MgMn4Ge3 (space group P4/nmm) | r2SCAN | volume 17 Å³ per atom
Al1 F1 Se5 Sn2 (space group P2/m) | r2SCAN+rVV10 | volume 25 Å³ per atom
ordered Cs₀.₁₂₅K₀.₇₅Na₀.₁₂₅Ge₀.₅Si₀.₅ (space group P2₁/c) | r2SCAN | volume 36 Å³ per atom
Al4 In3 K1 Se8 (space group P1) | r2SCAN+rVV10 | volume 27 Å³ per atom
InAlSnO4 (space group P21/m) | r2SCAN+rVV10 | volume 13 Å³ per atom
Ge1 Mo1 O5 (space group P2₁/c) | r2SCAN+rVV10 | volume 11 Å³ per atom
Cr2 Fe1 Li11 O18 Ti4 (space group C2/m) | r2SCAN+U | volume 9 Å³ per atom
B1 H1 O2 (space group Iba2) | r2SCAN+rVV10 | volume 7 Å³ per atom [measured: B1 H1 O2 (P21/c): volume 8.88 Å³/atom (diffraction)]
As4 Cu1 Ga1 Ge2 (space group I-4) | r2SCAN | volume 22 Å³ per atom
O2 Zr1 (space group Pbcn), no spin | r2SCAN+U | volume 12 Å³ per atom [measured: O2 Zr1 (P21/c): volume 11.73 Å³/atom (298 K, diffraction)]
Ti2AsF (space group Pc) | r2SCAN+rVV10 | volume 15 Å³ per atom
ZrAu2AsP (space group P21/m) | r2SCAN+rVV10 | volume 18 Å³ per atom
Mo1 N5 Sc3 (space group P1) | r2SCAN | volume 12 Å³ per atom
Cu2 F6 Sr1 (space group Pbcn) | r2SCAN | volume 13 Å³ per atom
Ca1 Fe1 Ir1 Si2 (space group I-4m2) | r2SCAN | volume 16 Å³ per atom
SrMn2PtTe6 (space group C2/m) | r2SCAN | volume 33 Å³ per atom
Cs1 Fe3 O6 Tl2 (space group P321) | r2SCAN+rVV10 | volume 16 Å³ per atom
F7 La1 V1 (space group P2₁/c) | r2SCAN+U+rVV10 | volume 12 Å³ per atom
Ag1 La1 O5 Sb2 (space group P-1) | r2SCAN+rVV10 | volume 16 Å³ per atom
Au1 O2 P1 Sr3 (space group Pmm2) | r2SCAN | volume 21 Å³ per atom
As1 F5 Sr2 Ti2 (space group P2₁) | r2SCAN+U | volume 16 Å³ per atom
NiPd2CuAu4 (space group P4/mmm) | PBEsol | volume 15 Å³ per atom
Ti3BC2 (space group Cmcm) | r2SCAN | volume 10 Å³ per atom
Cu3 La1 O6 (space group P31m) | r2SCAN | volume 12 Å³ per atom